Relaxed structures from a DFT study of interstitial Au in HfSiO4 (I41/amd)

They can include metastable forms and reference structures, such as a clean host or a free molecule. Learned potentials proposed many of the starting structures, and made any amorphous part.

A periodic cell (AuHf16O64Si16, charge +3), relaxed in r2SCAN with forces of up to 0.40 eV/Å left:
97
Lattice="6.5812 -6.5812 5.9708 6.5812 6.5812 5.9708 -6.5812 -6.5812 5.9708" pbc="T T T"
Au 1.663 0.217 1.6
O 1.216 -1.878 2.676
O -1.224 -1.736 2.65
Si -0.013 -1.712 3.747
Hf 3.416 1.705 3.8
O 3.27 -0.44 4.084
O 3.36 -2.882 4.188
O 0.013 -0.411 4.732
O -0.01 -2.875 4.866
Hf 0.048 -4.949 5.212
Si 3.288 -1.62 5.233
O 4.513 -4.96 5.644
O -4.444 -4.821 5.638
O -1.99 -4.819 5.555
O 2.062 1.634 5.564
O 4.496 1.651 5.641
O 2.091 -4.938 5.653
O 2.066 -1.635 6.3
O 4.507 -1.587 6.303
Si -3.138 -4.743 6.632
Si 3.298 -4.925 6.738
Hf -0.001 -1.672 6.739
Hf 6.58 -1.619 6.711
Si 3.246 1.647 6.7
Hf 6.407 4.735 6.699
O -0.017 -6.159 7.13
O 6.464 -3.708 7.055
O 6.595 0.398 7.13
O 6.574 2.787 7.103
O 0.014 -3.722 7.161
O 6.286 -6.177 7.268
O -2.981 -6.114 7.701
O 3.329 -6.135 7.823
O -3.201 -3.696 7.839
O 3.306 -3.706 7.816
O 3.251 0.441 7.783
O 3.246 2.87 7.77
Hf 3.27 -8.211 8.234
Si 0.019 -4.947 8.21
Si 6.332 -4.772 8.217
Hf 3.279 -1.626 8.207
Si 6.59 1.595 8.217
Hf -3.147 -8.429 8.307
O -1.173 -8.253 8.634
O 1.232 -8.203 8.616
O 5.348 -1.691 8.641
O 7.787 -1.681 8.615
O 1.215 -1.615 8.646
O -1.221 -1.623 8.657
O 7.817 -4.975 8.993
O -1.188 -4.95 9.314
O 1.215 -4.954 9.306
O 5.367 1.631 9.258
O 7.802 1.625 9.299
O 5.317 -4.793 9.411
Hf 3.313 1.685 9.645
Si 0.046 -8.22 9.707
Hf 3.231 -4.919 9.748
Si 6.579 -1.676 9.706
Si 0.002 -1.621 9.727
Hf 9.855 1.603 9.738
O 3.286 -9.418 10.1
O 3.298 -6.987 10.129
O 9.843 -2.865 10.132
O 3.334 -0.375 10.143
O 9.853 -0.438 10.128
O 3.188 -2.833 10.18
O 0.021 -9.439 10.764
O 0.01 -7.012 10.783
O -0.013 -2.87 10.793
O 6.641 -2.914 10.77
O 6.559 -0.462 10.79
O 0.001 -0.431 10.859
Hf -0.045 -11.463 11.098
Si 3.296 -8.211 11.198
Hf 0.015 -4.977 11.199
Si 3.32 -1.591 11.199
Si 9.819 -1.646 11.199
Hf 6.518 -4.963 11.294
O 2.057 -4.945 11.632
O 4.486 -4.955 11.659
O 2.078 -8.242 12.278
O 4.513 -8.221 12.281
O 4.49 -1.727 12.309
O 11.036 -1.676 12.277
O 8.632 -1.623 12.288
O 2.049 -1.455 12.327
Si 3.266 -4.982 12.71
Hf 6.601 -1.649 12.679
O 6.574 -6.16 13.099
O 6.582 -3.731 13.113
O 3.267 -6.173 13.797
O 3.27 -3.77 13.794
Hf 3.29 -8.199 14.186
Si 6.581 -4.95 14.185
O 7.785 -4.953 15.273
O 5.356 -4.942 15.26

A periodic cell (AuHf16O64Si16, charge +3, atomic moments summing to 1.9 μB), relaxed in r2SCAN with forces of up to 0.43 eV/Å left:
97
Lattice="6.5812 -6.5812 5.9708 6.5812 6.5812 5.9708 -6.5812 -6.5812 5.9708" pbc="T T T"
Au 1.643 0.128 1.497
O -1.219 -1.722 2.64
O 1.236 -1.666 2.669
Si -0.041 -1.647 3.754
Hf 3.386 1.693 3.794
O 3.289 -0.438 4.089
O 3.335 -2.873 4.167
O 0.034 -2.859 4.81
O -0.027 -0.393 4.774
Hf 0.043 -4.938 5.202
Si 3.288 -1.622 5.227
O -2.021 -4.803 5.535
O 2.07 -4.943 5.643
O 4.473 -4.937 5.62
O 2.07 1.631 5.583
O 4.505 1.649 5.642
O -4.497 -4.957 5.843
O 2.068 -1.63 6.295
O 4.506 -1.604 6.298
Hf 6.381 4.758 6.647
Si 3.274 -4.935 6.731
Si -3.079 -4.786 6.704
Hf 0.001 -1.648 6.737
Hf 6.58 -1.617 6.722
Si 3.262 1.641 6.701
O -0.022 -6.148 7.127
O -0.004 -3.715 7.14
O 6.47 -3.69 7.085
O 6.598 0.415 7.119
O 6.588 2.821 7.112
O 6.197 -6.12 7.207
O -2.911 -6.12 7.732
O 3.308 -6.149 7.811
O 3.29 -3.716 7.8
O 3.264 0.433 7.791
O 3.259 2.859 7.78
O -3.183 -3.69 7.854
Hf 3.263 -8.221 8.23
Si 0.013 -4.934 8.207
Si 6.366 -4.786 8.236
Hf 3.287 -1.649 8.2
Si 6.594 1.61 8.204
Hf -3.093 -8.406 8.294
O -1.149 -8.267 8.641
O 1.242 -8.204 8.623
O 5.35 -1.659 8.637
O 7.787 -1.661 8.621
O -1.221 -1.605 8.641
O 1.22 -1.628 8.643
O 7.785 -4.957 9.094
O 5.369 1.631 9.247
O -1.187 -4.936 9.319
O 1.217 -4.944 9.295
O 7.802 1.645 9.287
O 5.308 -4.802 9.405
Hf 3.33 1.65 9.631
Si 0.064 -8.228 9.721
Hf 3.244 -4.939 9.736
Si 6.575 -1.654 9.707
Si -0.001 -1.622 9.71
Hf 9.853 1.609 9.723
O 3.245 -9.464 10.128
O 3.307 -7.019 10.123
O 3.251 -2.859 10.128
O 9.829 -2.864 10.127
O 9.85 -0.433 10.125
O 3.313 -0.394 10.164
O 0.036 -9.446 10.781
O 0.017 -7.014 10.785
O -0.048 -2.873 10.771
O 6.624 -2.881 10.783
O -0.003 -0.439 10.85
O 6.561 -0.437 10.787
Hf -0.103 -11.468 11.146
Si 3.292 -8.235 11.204
Hf 0.017 -4.973 11.186
Si 3.328 -1.648 11.184
Si 9.803 -1.647 11.189
Hf 6.536 -4.931 11.28
O 2.066 -4.938 11.622
O 4.498 -4.95 11.662
O 2.079 -8.242 12.288
O 4.518 -8.239 12.273
O 2.051 -1.666 12.269
O 4.505 -1.721 12.299
O 11.016 -1.689 12.268
O 8.626 -1.622 12.288
Si 3.273 -4.971 12.705
Hf 6.604 -1.64 12.681
O 6.603 -6.148 13.117
O 6.609 -3.721 13.129
O 3.269 -6.166 13.792
O 3.278 -3.761 13.797
Hf 3.286 -8.197 14.185
Si 6.605 -4.941 14.206
O 7.796 -4.951 15.326
O 5.364 -4.934 15.267

A periodic cell (AuHf16O64Si16, charge +1), relaxed in r2SCAN with forces of up to 0.32 eV/Å left:
97
Lattice="6.5812 -6.5812 5.9708 6.5812 6.5812 5.9708 -6.5812 -6.5812 5.9708" pbc="T T T"
Au 1.627 0.203 1.502
O -1.213 -1.704 2.632
O 1.215 -1.9 2.669
Si -0.011 -1.704 3.732
Hf 3.305 1.673 3.774
O 3.245 -0.449 4.08
O 3.335 -2.886 4.157
O 0.012 -0.428 4.741
O -0.027 -2.877 4.846
Hf 0.027 -4.943 5.21
Si 3.279 -1.638 5.209
O 2.076 -4.953 5.627
O 4.492 -4.937 5.61
O -2.012 -4.844 5.57
O -4.433 -4.748 5.56
O 2.067 1.618 5.634
O 4.487 1.609 5.626
O 2.064 -1.647 6.287
O 4.5 -1.612 6.283
Si -3.188 -4.804 6.648
Si 3.288 -4.943 6.71
Hf -0.007 -1.655 6.714
Hf 6.577 -1.639 6.704
Si 3.274 1.621 6.719
Hf 6.484 4.762 6.683
O -0.016 -6.157 7.126
O -0.004 -3.719 7.148
O 6.535 -3.696 7.094
O 6.595 0.392 7.121
O 6.521 2.783 7.09
O 6.215 -6.105 7.203
O -2.953 -6.118 7.709
O 3.287 -6.156 7.791
O -3.264 -3.704 7.823
O 3.277 -3.72 7.771
O 3.283 0.415 7.806
O 3.282 2.849 7.781
Hf -3.207 -8.404 8.232
Hf 3.28 -8.229 8.216
Si -0.017 -4.943 8.207
Hf 3.282 -1.657 8.204
Si 6.581 1.595 8.204
Si 6.455 -4.791 8.27
O -1.197 -8.261 8.619
O 1.223 -8.228 8.614
O 5.354 -1.652 8.617
O 7.788 -1.665 8.63
O -1.225 -1.615 8.634
O 1.211 -1.646 8.631
O 1.195 -4.952 9.29
O -1.222 -4.938 9.306
O 5.282 -4.842 9.35
O 5.368 1.613 9.266
O 7.803 1.641 9.271
O 7.701 -4.73 9.361
Si 0.019 -8.24 9.692
Hf 3.245 -4.944 9.709
Si -0.005 -1.637 9.707
Si 6.566 -1.647 9.705
Hf 9.866 1.609 9.709
Hf 3.3 1.654 9.675
O 3.312 -9.422 10.074
O 3.284 -7.005 10.114
O 3.298 -2.877 10.073
O 9.865 -2.872 10.126
O 9.859 -0.445 10.121
O 3.266 -0.43 10.175
O -0.007 -9.455 10.76
O -0.001 -7.026 10.767
O -0.06 -2.887 10.76
O 6.542 -2.837 10.816
O 0.028 -0.451 10.839
O 6.571 -0.423 10.774
Hf -0.036 -11.488 11.144
Si 3.29 -8.23 11.184
Hf -0.009 -4.975 11.177
Hf 6.551 -4.924 11.214
Si 3.287 -1.704 11.187
Si 9.838 -1.657 11.196
O 4.486 -4.97 11.623
O 2.051 -4.941 11.618
O 2.068 -8.25 12.26
O 4.502 -8.235 12.27
O 2.063 -1.893 12.253
O 4.491 -1.706 12.284
O 11.053 -1.681 12.27
O 8.633 -1.647 12.273
Si 3.273 -4.989 12.686
Hf 6.575 -1.649 12.675
O 6.573 -6.166 13.082
O 6.575 -3.733 13.107
O 3.257 -6.193 13.768
O 3.333 -3.8 13.797
Hf 3.279 -8.221 14.18
Si 6.58 -4.961 14.17
O 5.368 -4.975 15.263
O 7.788 -4.966 15.253

A periodic cell (AuHf16O64Si16, charge -1), relaxed in r2SCAN with forces of up to 0.18 eV/Å left:
97
Lattice="6.5812 -6.5812 5.9708 6.5812 6.5812 5.9708 -6.5812 -6.5812 5.9708" pbc="T T T"
Au 1.492 0.119 2.229
O -1.182 -1.646 2.641
O 1.262 -2.197 2.767
Si 0.04 -1.694 3.732
Hf 3.294 1.663 3.74
O 3.388 -2.868 4.143
O 3.429 -0.437 4.163
O 0.041 -0.441 4.803
O -0.09 -2.856 4.878
Hf -0.025 -4.912 5.222
Si 3.342 -1.656 5.224
O 4.408 -4.838 5.542
O -4.5 -4.978 5.644
O -2.081 -4.851 5.569
O 2.027 -4.929 5.635
O 2.074 1.602 5.63
O 4.496 1.642 5.643
O 2.097 -1.664 6.275
O 4.529 -1.651 6.333
Si -3.246 -4.97 6.71
Si 3.262 -4.932 6.693
Hf 0.004 -1.637 6.702
Hf 6.597 -1.621 6.72
Si 3.28 1.628 6.72
Hf 6.564 4.929 6.705
O 6.018 -5.976 6.973
O 0 -6.137 7.139
O 6.55 -3.647 7.097
O 6.583 0.436 7.128
O 6.515 2.846 7.077
O -0.018 -3.706 7.153
O -2.768 -6.187 7.693
O 3.257 -6.158 7.767
O -3.299 -3.753 7.803
O 3.279 -3.727 7.783
O 3.289 0.416 7.804
O 3.269 2.855 7.786
Hf -3.192 -8.331 8.208
Hf 3.315 -8.229 8.206
Si -0.019 -4.925 8.22
Si 6.482 -4.838 8.205
Hf 3.305 -1.661 8.209
Si 6.569 1.664 8.196
O -1.155 -8.274 8.61
O 1.257 -8.201 8.623
O -1.211 -1.623 8.631
O 1.229 -1.643 8.612
O 5.371 -1.631 8.633
O 7.803 -1.613 8.65
O -1.202 -4.872 9.338
O 1.209 -4.94 9.287
O 5.298 -4.896 9.322
O 7.782 1.64 9.278
O 5.35 1.663 9.263
O 7.638 -4.401 9.441
Si 0.046 -8.222 9.7
Hf 3.269 -4.951 9.698
Si 0.017 -1.635 9.697
Si 6.576 -1.617 9.722
Hf 3.281 1.639 9.715
Hf 9.849 1.643 9.692
O 3.289 -9.439 10.1
O 3.306 -7.018 10.115
O 3.301 -2.884 10.081
O 9.905 -2.856 10.112
O 3.305 -0.452 10.142
O 9.879 -0.428 10.126
O 0.029 -9.431 10.772
O 0.009 -7.001 10.771
O 0.003 -2.853 10.77
O 0.043 -0.43 10.79
O 6.573 -0.384 10.783
O 6.488 -2.768 10.867
Hf -0.068 -11.497 11.197
Si 3.301 -8.237 11.193
Hf -0.012 -4.922 11.194
Hf 6.56 -4.873 11.19
Si 3.302 -1.699 11.191
Si 9.874 -1.648 11.193
O 4.495 -4.969 11.614
O 2.066 -4.946 11.614
O 2.08 -8.239 12.269
O 4.502 -8.228 12.288
O 2.086 -1.8 12.252
O 4.514 -1.733 12.273
O 8.654 -1.653 12.261
O 11.081 -1.677 12.274
Si 3.287 -4.984 12.686
Hf 6.584 -1.625 12.691
O 6.588 -6.158 13.101
O 6.604 -3.722 13.106
O 3.264 -6.195 13.763
O 3.344 -3.784 13.776
Hf 3.292 -8.249 14.179
Si 6.59 -4.945 14.179
O 5.367 -4.961 15.252
O 7.803 -4.942 15.255

A periodic cell (AuHf16O64Si16, charge -3), relaxed in r2SCAN with forces of up to 0.25 eV/Å left:
97
Lattice="6.5812 -6.5812 5.9708 6.5812 6.5812 5.9708 -6.5812 -6.5812 5.9708" pbc="T T T"
O -1.211 -1.663 2.647
O 1.212 -1.935 2.677
Si 0.006 -1.723 3.735
Hf 3.27 1.675 3.678
O 3.24 -2.809 4.077
O 3.295 -0.413 4.092
O -0.017 -2.91 4.849
O 0.033 -0.481 4.779
Si 3.277 -1.631 5.19
Hf 0.126 -4.987 5.284
O 4.497 -4.528 5.364
O -1.999 -4.954 5.525
O -4.368 -4.683 5.519
O 2.236 -5.034 5.648
O 2.057 1.599 5.644
O 4.494 1.565 5.714
O 2.07 -1.69 6.288
O 4.494 -1.635 6.271
Si 3.623 -5.052 6.705
Hf -0.014 -1.71 6.724
Hf 6.578 -1.669 6.704
Si 3.253 1.587 6.737
Hf 6.513 4.866 6.725
Si -3.106 -4.997 6.753
O 5.306 -5.772 7.016
O 0.179 -6.209 7.088
O -0.112 -3.785 7.139
O 6.554 -3.679 7.144
O 6.628 0.384 7.141
O 6.559 2.81 7.122
Au -4.938 -6.295 7.454
O 3.097 -6.208 7.83
O 3.39 -3.789 7.779
O -3.285 -3.675 7.776
O 3.245 0.363 7.81
O 3.254 2.821 7.8
O -2.024 -5.76 7.901
Hf -3.247 -8.309 8.195
Hf 3.271 -8.239 8.219
Si -0.35 -5.047 8.21
Si 6.388 -5.004 8.166
Hf 3.285 -1.712 8.195
Si 6.591 1.602 8.213
O -1.187 -8.304 8.61
O 1.229 -8.275 8.631
O 1.204 -1.69 8.63
O 7.786 -1.654 8.634
O -1.223 -1.636 8.647
O 5.348 -1.648 8.613
O 5.362 1.601 9.242
O 1.038 -5.031 9.265
O 7.802 1.634 9.305
O 5.275 -4.957 9.39
O 7.642 -4.686 9.401
Hf 3.147 -4.987 9.639
O -1.219 -4.522 9.556
Si 0.016 -8.242 9.697
Si 6.56 -1.665 9.697
Si -0.005 -1.631 9.726
Hf 3.307 1.642 9.729
Hf 9.889 1.667 9.699
O 3.364 -9.411 10.066
O 3.265 -7.017 10.136
O 3.288 -2.909 10.069
O 9.805 -2.856 10.107
O 3.238 -0.48 10.143
O 9.913 -0.434 10.136
O 0.045 -9.435 10.78
O -0.061 -7.013 10.751
O 0.035 -2.804 10.843
O 6.49 -2.83 10.822
O -0.023 -0.411 10.821
O 6.588 -0.437 10.754
Hf 0.009 -11.486 11.237
Si 3.292 -8.247 11.192
Hf -0.032 -4.911 11.187
Hf 6.546 -4.941 11.162
Si 3.265 -1.723 11.185
Si 9.836 -1.663 11.19
O 4.492 -4.979 11.646
O 2.052 -4.947 11.588
O 2.06 -1.935 12.245
O 2.065 -8.235 12.254
O 4.505 -8.23 12.274
O 4.484 -1.664 12.272
O 8.625 -1.694 12.258
O 11.036 -1.725 12.278
Si 3.264 -4.982 12.676
Hf 6.582 -1.655 12.674
O 6.609 -6.216 13.08
O 6.602 -3.758 13.089
O 3.226 -6.2 13.747
O 3.292 -3.773 13.768
Hf 3.277 -8.25 14.18
Si 6.6 -4.992 14.151
O 5.359 -5.012 15.174
O 7.797 -4.982 15.245

A periodic cell (AuHf16O64Si16, charge -2, atomic moments summing to 0.8 μB), relaxed in r2SCAN with forces of up to 0.19 eV/Å left:
97
Lattice="6.5812 -6.5812 5.9708 6.5812 6.5812 5.9708 -6.5812 -6.5812 5.9708" pbc="T T T"
Au 1.639 0.195 1.511
O -1.222 -1.685 2.648
O 1.216 -1.947 2.7
Si -0.004 -1.716 3.728
Hf 3.281 1.625 3.65
O 3.319 -2.855 4.132
O 3.297 -0.443 4.128
O 0.022 -0.457 4.762
O -0.055 -2.884 4.855
Hf 0.003 -4.953 5.222
Si 3.29 -1.649 5.216
O -2.046 -4.896 5.547
O 4.429 -4.804 5.52
O -4.397 -4.7 5.507
O 2.058 -4.936 5.629
O 2.055 1.602 5.648
O 4.495 1.59 5.653
O 2.068 -1.677 6.29
O 4.502 -1.642 6.299
Si -3.198 -4.966 6.726
Si 3.301 -4.952 6.692
Hf -0.012 -1.663 6.71
Hf 6.58 -1.661 6.708
Si 3.272 1.609 6.712
Hf 6.492 4.89 6.692
O 0.096 -6.17 7.134
O 5.747 -6.011 7.105
O -0.048 -3.74 7.142
O 6.556 -3.694 7.132
O 6.602 0.391 7.133
O 6.531 2.81 7.094
O 3.191 -6.168 7.777
O -2.427 -6.013 7.805
O -3.279 -3.693 7.779
O 3.306 -3.736 7.775
O 3.274 0.393 7.796
O 3.271 2.839 7.78
Hf -3.209 -8.273 8.226
Hf 3.289 -8.235 8.191
Si -0.047 -4.959 8.224
Si 6.462 -4.948 8.203
Hf 3.284 -1.66 8.208
Si 6.576 1.618 8.194
O -1.163 -8.288 8.623
O 1.247 -8.257 8.637
O 1.205 -1.675 8.622
O 7.782 -1.655 8.632
O -1.229 -1.638 8.62
O 5.354 -1.645 8.621
O 1.205 -4.945 9.286
O 5.361 1.619 9.256
O 7.788 1.641 9.276
O 5.303 -4.893 9.369
O -1.161 -4.794 9.408
O 7.654 -4.677 9.415
Si 0.035 -8.253 9.711
Hf 3.257 -4.952 9.695
Si -0.014 -1.648 9.7
Si 6.562 -1.649 9.707
Hf 9.867 1.643 9.697
Hf 3.285 1.659 9.702
O 3.34 -9.402 10.058
O 3.286 -7.003 10.116
O 3.325 -2.885 10.064
O 9.845 -2.873 10.095
O 9.853 -0.437 10.126
O 3.253 -0.461 10.155
O 0.008 -9.456 10.791
O 0.001 -7.021 10.764
O -0.032 -2.852 10.784
O 6.51 -2.817 10.832
O -0.013 -0.438 10.785
O 6.568 -0.421 10.769
Si 3.292 -8.23 11.18
Hf -0.019 -4.934 11.195
Hf 6.566 -4.919 11.189
Si 3.281 -1.717 11.191
Si 9.823 -1.672 11.177
Hf -0.013 -11.536 11.252
O 4.49 -4.961 11.633
O 2.064 -4.94 11.612
O 2.068 -1.941 12.227
O 2.071 -8.237 12.254
O 4.5 -8.223 12.267
O 4.5 -1.69 12.272
O 8.612 -1.676 12.251
O 11.021 -1.7 12.263
Si 3.276 -4.962 12.695
Hf 6.572 -1.651 12.692
O 6.574 -6.188 13.093
O 6.58 -3.741 13.108
O 3.251 -6.189 13.757
O 3.328 -3.771 13.797
Hf 3.275 -8.247 14.183
Si 6.579 -4.971 14.176
O 5.36 -4.985 15.242
O 7.796 -4.975 15.239

A periodic cell (AuHf16O64Si16, atomic moments summing to 0.8 μB), relaxed in r2SCAN with forces of up to 0.17 eV/Å left:
97
Lattice="6.5812 -6.5812 5.9708 6.5812 6.5812 5.9708 -6.5812 -6.5812 5.9708" pbc="T T T"
Au 1.499 0.116 2.226
O -1.187 -1.656 2.635
O 1.259 -2.088 2.759
Si 0.004 -1.704 3.748
Hf 3.331 1.684 3.763
O 3.386 -2.873 4.147
O 3.394 -0.434 4.147
O 0.034 -0.435 4.785
O -0.085 -2.868 4.874
Hf -0.011 -4.926 5.222
Si 3.33 -1.651 5.222
O -2.07 -4.857 5.574
O 2.041 -4.933 5.635
O 4.44 -4.88 5.571
O 2.08 1.617 5.621
O 4.5 1.648 5.645
O -4.504 -4.97 5.662
O 2.088 -1.663 6.273
O 4.523 -1.637 6.323
Si -3.236 -4.937 6.697
Si 3.268 -4.934 6.701
Hf 0.006 -1.641 6.713
Hf 6.592 -1.611 6.714
Si 3.278 1.632 6.723
Hf 6.54 4.891 6.68
O 6.112 -6.006 7.025
O -0.018 -6.144 7.137
O 6.525 -3.64 7.086
O 6.588 0.437 7.127
O 6.53 2.844 7.087
O -0.008 -3.71 7.151
O -2.871 -6.188 7.698
O 3.269 -6.156 7.777
O -3.286 -3.747 7.809
O 3.281 -3.723 7.784
O 3.285 0.419 7.803
O 3.272 2.858 7.789
Hf -3.164 -8.357 8.209
Hf 3.305 -8.227 8.21
Si -0.012 -4.929 8.216
Si 6.444 -4.797 8.208
Hf 3.3 -1.656 8.208
Si 6.573 1.656 8.201
O -1.153 -8.268 8.609
O 1.254 -8.202 8.618
O -1.214 -1.626 8.628
O 1.226 -1.64 8.613
O 5.367 -1.635 8.633
O 7.801 -1.625 8.64
O -1.201 -4.888 9.329
O 1.208 -4.944 9.288
O 5.29 -4.875 9.332
O 5.354 1.652 9.266
O 7.788 1.66 9.279
O 7.662 -4.486 9.388
Si 0.049 -8.222 9.7
Hf 3.258 -4.947 9.704
Si 0.012 -1.633 9.693
Si 6.578 -1.623 9.714
Hf 3.285 1.638 9.704
Hf 9.857 1.632 9.703
O 3.289 -9.442 10.103
O 3.305 -7.016 10.115
O 3.285 -2.878 10.091
O 9.899 -2.853 10.116
O 3.304 -0.443 10.143
O 9.874 -0.428 10.122
O 0.03 -9.434 10.767
O 0.008 -7.001 10.771
O -0.004 -2.857 10.768
O 6.526 -2.798 10.842
O 0.028 -0.436 10.796
O 6.577 -0.397 10.782
Hf -0.05 -11.494 11.179
Si 3.299 -8.235 11.193
Hf -0.002 -4.933 11.194
Hf 6.557 -4.888 11.207
Si 3.296 -1.687 11.193
Si 9.867 -1.642 11.193
O 4.498 -4.969 11.62
O 2.065 -4.944 11.616
O 2.079 -8.239 12.269
O 4.505 -8.226 12.284
O 2.081 -1.761 12.268
O 4.518 -1.734 12.27
O 11.078 -1.673 12.27
O 8.654 -1.648 12.265
Si 3.285 -4.986 12.686
Hf 6.594 -1.632 12.681
O 6.589 -6.155 13.094
O 6.601 -3.723 13.106
O 3.264 -6.191 13.768
O 3.336 -3.784 13.777
Hf 3.289 -8.24 14.177
Si 6.591 -4.947 14.179
O 5.369 -4.958 15.252
O 7.8 -4.944 15.263

A periodic cell (AuHf16O64Si16, charge +2, atomic moments summing to 0.9 μB), relaxed in r2SCAN with forces of up to 0.33 eV/Å left:
97
Lattice="6.5812 -6.5812 5.9708 6.5812 6.5812 5.9708 -6.5812 -6.5812 5.9708" pbc="T T T"
Au 1.646 0.223 1.616
O -1.216 -1.714 2.645
O 1.219 -1.857 2.677
Si -0.014 -1.699 3.746
Hf 3.369 1.695 3.795
O 3.266 -0.437 4.087
O 3.348 -2.879 4.169
O 0.006 -0.416 4.747
O -0.011 -2.872 4.854
Hf 0.039 -4.941 5.214
Si 3.287 -1.626 5.221
O 2.082 -4.944 5.642
O 4.499 -4.94 5.628
O -4.445 -4.842 5.638
O -2.001 -4.82 5.562
O 2.072 1.631 5.603
O 4.498 1.638 5.641
O 2.069 -1.637 6.294
O 4.505 -1.598 6.295
Si 3.29 -4.933 6.727
Si -3.147 -4.79 6.658
Hf 0 -1.655 6.731
Hf 6.581 -1.617 6.709
Si 3.266 1.639 6.715
Hf 6.453 4.769 6.693
O -0.018 -6.153 7.133
O 6.503 -3.684 7.081
O 6.596 0.408 7.126
O 6.559 2.801 7.103
O 6.236 -6.11 7.239
O 0.007 -3.715 7.156
O -2.935 -6.118 7.716
O 3.304 -6.145 7.81
O -3.241 -3.703 7.835
O 3.289 -3.71 7.793
O 3.271 0.431 7.8
O 3.266 2.861 7.785
Hf 3.278 -8.22 8.227
Si 0.001 -4.939 8.212
Hf 3.286 -1.643 8.209
Si 6.588 1.607 8.212
Hf -3.163 -8.406 8.264
Si 6.37 -4.758 8.251
O -1.177 -8.26 8.629
O 1.234 -8.208 8.619
O 5.357 -1.665 8.632
O 7.792 -1.655 8.622
O 1.217 -1.622 8.642
O -1.218 -1.615 8.652
O 7.729 -4.842 9.218
O -1.201 -4.926 9.319
O 1.205 -4.949 9.3
O 5.369 1.63 9.264
O 7.804 1.64 9.288
O 5.278 -4.793 9.389
Si 0.039 -8.226 9.704
Hf 3.233 -4.932 9.734
Si 6.579 -1.652 9.707
Si 0.004 -1.622 9.723
Hf 9.864 1.611 9.725
Hf 3.309 1.662 9.67
O 3.288 -9.429 10.101
O 3.298 -7 10.126
O 3.245 -2.859 10.122
O 9.854 -2.863 10.132
O 9.862 -0.435 10.129
O 3.314 -0.406 10.159
O 0.018 -9.442 10.768
O 0.005 -7.012 10.776
O -0.027 -2.871 10.783
O 6.611 -2.871 10.79
O 6.567 -0.436 10.787
O 0.017 -0.435 10.856
Hf -0.045 -11.473 11.133
Si 3.295 -8.223 11.198
Hf 0.007 -4.966 11.192
Hf 6.545 -4.94 11.247
Si 3.31 -1.653 11.193
Si 9.835 -1.646 11.201
O 4.496 -4.962 11.649
O 2.06 -4.939 11.629
O 2.076 -8.239 12.275
O 4.51 -8.229 12.282
O 2.067 -1.677 12.29
O 4.506 -1.727 12.29
O 11.052 -1.677 12.276
O 8.64 -1.629 12.285
Si 3.278 -4.983 12.701
Hf 6.597 -1.647 12.68
O 6.584 -6.157 13.094
O 6.592 -3.728 13.111
O 3.267 -6.179 13.787
O 3.3 -3.779 13.797
Hf 3.289 -8.208 14.188
Si 6.588 -4.949 14.181
O 5.366 -4.95 15.263
O 7.79 -4.954 15.276

A periodic cell (AuHf16O64Si16, charge -5), relaxed in r2SCAN with forces of up to 0.28 eV/Å left:
97
Lattice="6.5812 -6.5812 5.9708 6.5812 6.5812 5.9708 -6.5812 -6.5812 5.9708" pbc="T T T"
O -1.198 -1.649 2.658
O 1.213 -2.117 2.76
Hf 3.214 1.685 3.51
Si 0.016 -1.737 3.749
O 3.281 -2.789 4.107
O 3.286 -0.37 4.089
O 0.076 -0.468 4.765
O -0.071 -2.892 4.901
Si 3.283 -1.586 5.182
Hf 0.121 -4.962 5.314
O 4.529 -4.565 5.324
O -2.009 -4.956 5.525
O -4.342 -4.617 5.508
O 2.118 1.63 5.615
O 2.247 -4.989 5.666
O 4.619 1.566 5.898
O 2.073 -1.669 6.283
O 4.491 -1.562 6.278
Si 3.651 -5.03 6.689
Hf -0.006 -1.678 6.734
Hf 6.588 -1.616 6.698
Si 3.278 1.612 6.743
Si -3.136 -4.94 6.773
Hf 6.602 4.849 6.758
O 5.303 -5.711 7.046
O 0.194 -6.184 7.104
O 6.655 2.796 7.131
O -0.12 -3.758 7.172
O 6.436 -3.536 7.221
O 6.704 0.39 7.17
Au -4.936 -6.296 7.456
O -3.142 -3.534 7.703
O 3.1 -6.184 7.818
O 3.413 -3.759 7.753
O 3.192 0.394 7.833
O 3.221 2.847 7.816
O -2.009 -5.71 7.88
Hf -3.308 -8.316 8.16
Hf 3.293 -8.216 8.21
Si -0.358 -5.031 8.233
Si 6.43 -4.939 8.157
Hf 3.294 -1.68 8.189
Si 6.617 1.61 8.231
O -1.176 -8.272 8.604
O 1.245 -8.261 8.644
O 1.215 -1.671 8.641
O -1.2 -1.565 8.645
O 5.34 -1.538 8.636
O 7.792 -1.634 8.655
O 5.351 1.627 9.216
O 1.046 -4.989 9.256
O 5.3 -4.956 9.4
O 7.628 -4.611 9.425
O 7.79 1.618 9.364
Hf 3.17 -4.964 9.614
O -1.239 -4.568 9.6
Si 0.017 -8.237 9.701
Si 0.006 -1.588 9.742
Si 6.557 -1.627 9.705
Hf 3.294 1.662 9.731
Hf 9.898 1.696 9.69
O 3.365 -2.892 10.02
O 3.399 -9.381 10.073
O 3.279 -6.993 10.115
O 9.831 -2.836 10.095
O 9.914 -0.413 10.147
O 3.212 -0.469 10.16
O -0.043 -6.995 10.748
O 0.04 -9.42 10.798
O 0.006 -2.79 10.818
O 6.47 -2.796 10.825
O 0.001 -0.37 10.832
O 6.594 -0.412 10.78
Si 3.314 -8.208 11.19
Hf -0.022 -4.886 11.203
Hf 6.575 -4.919 11.171
Si 3.272 -1.739 11.176
Si 9.855 -1.655 11.194
Hf 0.074 -11.479 11.409
O 2.083 -4.967 11.534
O 4.52 -4.952 11.68
O 2.079 -8.215 12.241
O 2.08 -2.14 12.162
O 4.533 -8.119 12.257
O 8.628 -1.68 12.252
O 11.046 -1.691 12.293
O 4.488 -1.648 12.265
Si 3.256 -4.971 12.666
Hf 6.578 -1.635 12.692
O 6.681 -6.188 13.066
O 6.653 -3.732 13.082
O 3.168 -6.191 13.728
O 3.22 -3.785 13.768
Hf 3.286 -8.196 14.193
Si 6.595 -4.968 14.154
O 5.258 -5.015 15.005
O 7.756 -4.952 15.282
